Calculations on CuInS2 (space group Pna21) with HSE yield a computed direct gap E$_g$^dir of 1.34 eV, a D$_{calc}$ of 4.67 g/cc and an energy relative to competing phases of -76 meV atom⁻¹. As measured, CuInS2 (chalcopyrite, I-42d) has a density of 4.75 g/cm³. As measured, CuInS2 (tetragonal, I-42d) has a band gap of 1.5 eV (direct). Calculations on KGaTiO$_4$ (space group I$\bar{4}$) with HSE yield a computed direct gap E$_g$^dir of 6.09 eV and a computed band gap with SOC of 6.09 eV. Calculations on Na$_2$Ra$_3$HgAs$_2$S$_2$ (space group P$\bar{3}$m1) with HSE yield a computed direct gap E$_g$^dir of 1.74 eV and a computed band gap with SOC of 1.50 eV. With HSE, we obtain for Li$_2$BaMg$_2$GeTe$_2$ (space group R$\bar{3}$m) a computed direct gap E$_g$^dir of 1.42 eV and a computed band gap with SOC of 0.80 eV. With r²SCAN+rVV10, we obtain for Ba$_5$Bi$_3$ (space group P6$_3$/mcm) a computed direct gap E$_g$^dir of 0.18 eV. With HSE, we obtain for HfNb2O7 (space group Pa-3) a computed direct gap E$_g$^dir of 5.32 eV. With r²SCAN+rVV10, we obtain for ZrS2 (space group C2/m) a computed direct gap E$_g$^dir of 1.23 eV. Calculations on Pb$_3$Y$_4$F$_{18}$ (space group P$\bar{4}$2$_1$c) with HSE yield a computed direct gap E$_g$^dir of 6.61 eV. With HSE, we obtain for Na$_4$CuCl$_5$ (space group C2/m) a computed direct gap E$_g$^dir of 5.08 eV. With r²SCAN, we obtain for rhombohedral Cr2S3 (space group R-3) a computed direct gap E$_g$^dir of 0.87 eV. As measured, it has a band gap of 0.98 eV (powder, UV-Vis absorption). Calculations on Be$_3$SiPS$_2$Cl$_3$ (space group C222) with HSE yield a computed direct gap E$_g$^dir of 3.97 eV. With HSE, we obtain for Mg$_3$VS$_4$ (space group P$\bar{3}$m1) a computed direct gap E$_g$^dir of 2.80 eV. Calculations on BaNiF$_6$ (space group R$\bar{3}$m) with r²SCAN+U yield a computed direct gap E$_g$^dir of 2.41 eV. Calculations on CdZnBe2Te4 (space group Pmn21) with HSE yield a computed direct gap E$_g$^dir of 2.64 eV. Calculations on ScCrO4 (space group I41/amd) with HSE yield a computed direct gap E$_g$^dir of 1.25 eV, a D$_{calc}$ of 3.85 g/cc and an energy relative to competing phases of 101 meV atom⁻¹. With HSE, we obtain for Ba$_3$CaMgSi$_2$N$_6$ (space group Cc) a computed direct gap E$_g$^dir of 2.97 eV. With HSE, we obtain for SrMo2O4(AsO4)2 (space group P21/c) a computed direct gap E$_g$^dir of 4.43 eV and a computed band gap with SOC of 4.33 eV. With HSE, we obtain for In$_4$S$_3$ (space group Pnnm) a computed direct gap E$_g$^dir of 1.04 eV. Calculations on Au$_3$VTe$_4$ (space group P$\bar{4}$3m) with r²SCAN+rVV10 yield a computed direct gap E$_g$^dir of 0.87 eV. Calculations on BaZn$_2$P$_2$ (space group I4/mmm) with HSE yield a computed direct gap E$_g$^dir of 0.99 eV and a computed band gap with SOC of 0.52 eV. Calculations on KSnF3 (space group P212121) with HSE yield a computed direct gap E$_g$^dir of 4.55 eV and a computed band gap with SOC of 4.29 eV. With HSE, we obtain for Rb$_2$SnF$_4$ (space group Pnma) a computed direct gap E$_g$^dir of 2.91 eV and a computed band gap with SOC of 2.87 eV. With HSE, we obtain for CsZn5GaS7 (space group Pmn2_1, orthorhombic) a computed direct gap E$_g$^dir of 2.11 eV. Calculations on In$_2$SiSe$_4$ (space group I222) with HSE yield a computed direct gap E$_g$^dir of 2.31 eV and a computed band gap with SOC of 1.94 eV.